First-principles data

| formula | space group | system | experiment | functional | result |
|---|---|---|---|---|---|
| trigonal Hg2SSe | P3m1 | - | - | PBE | a 4.337 Å; unit-cell parameter c 7.104 Å; ρ_calc 7.352 g/cm³; nearest-neighbor distance averaged over all atoms 2.631 Å |
| monoclinic WSnO5 | Cc | ε_[010] = -2%, uniaxial | - | r2SCAN | a 13.08 Å; b 4.752 Å; unit-cell parameter c 5.568 Å; ρ_calc 7.609 g/cm³; nearest-neighbor distance averaged over all atoms 1.874 Å; smallest first-neighbour distance of tin 1.945 Å |
| rhombohedral AuLaO2 | R-3m | P = 10 GPa | - | PBEsol | a 3.730 Å; unit-cell parameter c 17.41 Å; ρ_calc 8.739 g/cm³; nearest-neighbor distance averaged over all atoms 2.054 Å; mean bond length between the Au site and its 2 nearest neighbours 1.955 Å |
| monoclinic Ni3Fe5 | C2 | ε_[010] = -4.5%, uniaxial | - | PBEsol | a 4.961 Å; b 14.04 Å; unit-cell parameter c 2.479 Å; ρ_calc 8.758 g/cm³; nearest-neighbor distance averaged over all atoms 2.444 Å; smallest first-neighbour distance of iron 2.418 Å |
| hexagonal Fe3Ge2 | P-6m2 | - | - | PBEsol | a 3.940 Å; unit-cell parameter c 4.829 Å; ρ_calc 8.000 g/cm³; nearest-neighbor distance averaged over all atoms 2.345 Å |
| tetragonal AlCoRuNb | P4mm | under biaxial strain of -2.4% in the (001) plane | - | PBEsol | a 2.986 Å; unit-cell parameter c 5.975 Å; ρ_calc 8.722 g/cm³; nearest-neighbor distance averaged over all atoms 2.555 Å; smallest first-neighbour distance of cobalt 2.526 Å; ε_zz (z normal to the (001) plane) 2.846 % |
| orthorhombic CrB | - | ε_[010] = -2%, uniaxial | CrB (Cmcm): a = 2.978, b = 7.87, c = 2.935 Å (on the paper's own axes); unstrained CrB (orthorhombic (ξ), Cmcm): density 6.05 g/cm³ (pycnometry) | r2SCAN | a 2.921 Å; b 7.638 Å; unit-cell parameter c 2.911 Å; ρ_calc 6.423 g/cm³; nearest-neighbor distance averaged over all atoms 1.958 Å; smallest first-neighbour distance of boron 1.766 Å |
| 3R-Ni7La2 | - | under biaxial strain of +2% in the (0001) plane | unstrained Ni7La2 (Ce2Ni7 type, P63/mmc): density 8.36 g/cm³ (X-ray density, X-ray powder diffraction) | PBEsol | a 5.050 Å; unit-cell parameter c 35.73 Å; ρ_calc 8.695 g/cm³; nearest-neighbor distance averaged over all atoms 2.532 Å; smallest first-neighbour distance of nickel 2.420 Å; longest Ni–X distance (X = first-shell neighbor) 2.865 Å |